| crystal | symmetry | case | functional | remark | result | experiment |
|---|---|---|---|---|---|---|
| Hf2VMoGa2 | P-4m2 | - | PET-OMat-S (machine-learned potential) | - | highest phonon frequency at q = 0 for the cell used in the calculation 256.1 1/cm; HfVGa–HfMoGa mixing energy (P4/nmm endmembers as reference) -27.68 meV/atom | - |
| AuCuGa₂Te₄ | No. 121 | - | HISS | - | effective mass of electrons 0.08 m_0 | - |
| GaAl₂B₂N₅ | No. 160 | under biaxial strain of -2.25% in the (0001) plane, other dimensions fixed | vdW-DF2 | - | computed E_g (direct) 4.116 eV | - |
| CaTiPt₂Al | No. 119 | - | DFT-HSE06 | - | atomic volume 19 Å³ per atom | - |
| AgMn₂GaTe₄ | No. 121 | - | HISS | doubtful | effective mass of electrons 0.60 m_0 | - |
| Li₂MgGeTe₄ | No. 82 | - | DFT-PBEsol | - | lattice constant a 6.408 Å; cell parameter along the c axis 11.95 Å; density 4.203 g/cc; average nearest-neighbor distance ⟨d_NN⟩ 2.656 Å | - |
| RbK₂TeF | No. 123 | - | SevenNet-0 (machine-learned potential) | - | bulk modulus 23 GPa | - |
| MgHg₂ZnSe₄ | No. 160 | uniaxial strain ∥ [0001]: +1.6% | DFT-HSE06 | - | computed energy gap 0.9 eV | - |
| ordered TiGa₀.₅Al₁.₅ | No. 65 | - | DFT-PBEsol | - | bulk modulus 115 GPa | - |
| Ag₂CuVTe₄ | No. 111 | - | DFT-PBEsol | - | atomic volume 28 Å³ per atom | - |
| PtAgCu₂ | No. 139 | - | DFT-PBEsol | - | θ_D^el 283.9 K | - |
| Ca₂BiInS₅ | No. 36 | - | CAM-B3LYP | - | computed E_g (direct) 5.768 eV | - |
| half-Heusler NbRuSb | - | - | DFT-PBEsol | - | atomic volume 19 Å³ per atom | - |
| YGaI₄ | No. 12 | - | DFT-HSE06 | - | computed energy gap 1.9 eV | - |
| Ru3Ni3Ge2Si | P-62m | - | DFT-PBEsol | - | electronic density of states near the Fermi level (within about 0.2 eV) 0.909 states/eV per atom; Voigt–Reuss–Hill shear modulus 96.57 GPa; Young's modulus (Voigt–Reuss–Hill average) 255.9 GPa; elastic constant C11 359.1 GPa; elastic constant C12 195.4 GPa; elastic constant C13 176.7 GPa | - |
| FeAsO4 | I41md | - | DFT-r2SCAN | doubtful: the cell isn't fully relaxed | net magnetic moment μ 0.8 μ_B/atom | - |
| Sr₂Ir₃Cu | No. 166 | - | DFT-r2SCAN | - | electronic density of states near the Fermi level (within about 0.2 eV) 0.982 states/eV per atom; free-carrier plasma energy averaged over all directions 3.494 eV; intraband plasma frequency ω_p (E ∥ ab) 4.108 eV; intraband plasma energy for polarisation parallel to the c axis 1.697 eV; direction-averaged resistivity scaling figure of merit (ρ_0λ) 13.48 10⁻¹⁶ Ω m²; ρ_0λ within the basal plane 10.23 10⁻¹⁶ Ω m² | - |
| delafossite copper gallium oxide | No. 166 | - | RPA@r2SCAN | - | E_form -1.6 eV/atom | - |
| Sc₂AlN₃ | No. 164 | +1.6% (0001) biaxial strain | sX-LDA | - | computed energy gap 1.2 eV | - |
| InAl₄P₃Sb₂ | No. 160 | - | DFT-r2SCAN | - | hole effective mass (harmonic mean over directions) 0.257 m_0 | - |
| BeNa₂SnS₄ | No. 82 | - | B1WC | - | computed E_g (direct) 3.417 eV | - |
| Cs2NbO3F | I4mm | - | DFT-PBEsol | - | computed energy gap 1.6 eV | - |
| Y₃IrZn₂ | No. 123 | - | DFT-HSE06 | - | E_form -0.6 eV/atom | - |
| Mg3Zn2O5 | I4/mmm | at 3 GPa | rigid-ion Morse (force field) | - | atomic volume 9 Å³ per atom | - |
| ordered Ga₀.₂₅Al₀.₇₅N | No. 156 | uniaxial strain ∥ [0001]: -0.75% | DFT-HSE06 | - | computed E_g (direct) 4.802 eV | Ga0.25Al0.75N (alloy, wurtzite, P63mc): band gap 5.25 eV (film, 300 K, deep-UV photoluminescence) |
| ordered MgAs₀.₅P₃.₅ | No. 1 | - | PBEsol+SOC | - | computed energy gap 0.2 eV | - |
| Sc6AlFeO2 | Fm-3m | - | PBEsol+SOC | - | electronic density of states near the Fermi level (within about 0.4 eV) 0.906 states/eV per atom; maximum local spin moment 2.592 μ_B; maximum magnitude of the site-projected orbital moment 0.109 μ_B | - |
| CsCl-type nickel monoaluminide | - | uniaxial strain ∥ [110]: +1% | DFT-r2SCAN | - | frequency of the lowest Γ-point optical mode (negative values denote imaginary frequencies) 299.9 1/cm | - |
| BaMgSi₃ | No. 119 | - | DFT-r2SCAN | - | c-axis resistivity–mean free path product 23.51 10⁻¹⁶ Ω m² | - |
| ordered Sn₀.₂₅Si₀.₇₅O₂ | No. 143 | - | MACE-MPA-0+D3(BJ) (machine-learned potential) | doubtful: the cell and its end members may not have kept one structure | SiO₂–SnO₂ mixing energy (P6322 endmembers as reference) 10.60 meV/atom | - |
| Sr₂LuAsO₆ | No. 225 | - | DFT-PBEsol | - | E_form -2.7 eV/atom | - |
| HfV₂Al₄ | No. 139 | - | DFT-PBEsol | - | E_form -0.3 eV/atom | - |